## TaPbSbO6 (F-43m)
GGA-PBEsol results
ΔE_f: -1.97 eV/atom

## Al2TeSe (R3m)
optB88-vdW results
ΔE_f: -0.60 eV/atom

## TiPbLi2O4 (I-4m2)
MACE-MPA-0 (machine-learned potential) results
ΔE_f: -2.11 eV/atom

## ordered PbS0.5Se0.5 (C2/m)
GGA-PBE results
remark: doubtful: it includes the strain energy of another functional's geometry
ΔE_f: -0.55 eV/atom

## NiLi2As2 (Cmcm)
DFT-LDA results
ΔE_f: -0.49 eV/atom

## AlScO3 (P4/mbm)
MACE-MPA-0 (machine-learned potential) results
ΔE_f: -3.20 eV/atom

## Y3Sc4N7 (R3m)
TPSS results
remark: doubtful: it includes the strain energy of another functional's geometry
ΔE_f: -1.89 eV/atom

## NaBrF (I4/mmm)
SevenNet-l3i5 (machine-learned potential) results
ΔE_f: -1.78 eV/atom

## In7V4Er4 (I4/mmm)
GGA-PBE results
ΔE_f: -0.08 eV/atom

## HgPbSSe (Pmm2)
GGA-PBE results
ΔE_f: -0.26 eV/atom

## In2GaSb3 (Cc)
GGA-PBE results
ΔE_f: -0.12 eV/atom

## Bh PtCo
r²SCAN results
remark: doubtful: it includes the strain energy of another functional's geometry
ΔE_f: -0.06 eV/atom
expt.: PtCo (P4/mmm): formation enthalpy -25 kJ/mol, or -0.13 eV/atom (thermochemical compilation)